Simulation summary

Within LDA, sulphur (S) (No. 148) is found to have a cell volume per atom of 20 Å^3/atom. Measurements on S (R-3) find a volume of 24.10 Å³/atom (diffraction).
GaCu₂Sr (No. 166) (-1% axial strain in the [0001] direction) was studied in r²SCAN, where its N(E) within ~0.2 eV of EF equals 0.451 states/eV per atom, its Fermi velocity averaged over the Fermi surface equals 6.485 10⁵ m/s, its strain energy Es equals 0.820 meV atom⁻¹ and its applied uniaxial stress (σ > 0 for tension) equals -0.980 GPa.
Within LDA, WNbS₃Se (No. 156) (remark: doubtful: it includes the strain energy of another functional's geometry) is found to have an E_f of -1.1 eV per atom.
Within rSCAN, NiSi2 (Fm-3m) (at 16 GPa) is found to have a calculated band gap of 0.0 eV.